Volume, by material and method

### Nb2P4O15 (P-1)
| source | value | notes |
|---|---|---|
| r2SCAN meta-GGA | 14.29 Å³/atom | calculated |
| lab | 13.70 Å³/atom | diffraction |

### NaBa3Si23 silicon clathrate
| source | value | notes |
|---|---|---|
| r2SCAN meta-GGA | 20.15 Å³/atom | calculated |
| lab | 20.09 Å³/atom | diffraction |

### orthorhombic HoFeO3
| source | value | notes |
|---|---|---|
| DFT (PBEsol) | 10.83 Å³/atom | calculated |
| DFT-LDA | 9.68 Å³/atom | calculated |
| HSE06+D3 | 10.87 Å³/atom | calculated |
| lab | 11.22 Å³/atom | diffraction |

### HoNi10Si2 (P4/nmm)
| source | value | notes |
|---|---|---|
| DFT (PBE) | 11.91 Å³/atom | calculated |
| r2SCAN meta-GGA | 11.63 Å³/atom | calculated |
| lab | 11.98 Å³/atom | diffraction |

### C12H16Cu2N8 (Fdd2)
| source | value | notes |
|---|---|---|
| r2SCAN meta-GGA | 10.12 Å³/atom | calculated |
| r2SCAN+rVV10 | 9.64 Å³/atom | calculated |
| lab | 10.24 Å³/atom | 296 K, diffraction |

### bixbyite-type Tl2O3
| source | value | notes |
|---|---|---|
| r2SCAN meta-GGA | 14.91 Å³/atom | calculated |
| DFT-LDA | 14.42 Å³/atom | calculated |
| HSE06 hybrid DFT | 14.65 Å³/atom | calculated |
| lab | 14.62 Å³/atom | diffraction |

### NaMo3O4(PO4)3 (P-1)
| source | value | notes |
|---|---|---|
| r2SCAN+U | 13.08 Å³/atom | calculated |
| lab | 13.00 Å³/atom | diffraction |

### TiAl3-type VPt3
| source | value | notes |
|---|---|---|
| r2SCAN meta-GGA | 14.74 Å³/atom | calculated |
| DFT-LDA | 14.11 Å³/atom | calculated |
| HSE06 hybrid DFT | 14.86 Å³/atom | calculated |
| lab | 14.36 Å³/atom | diffraction |
| lab | 14.58 Å³/atom | diffraction |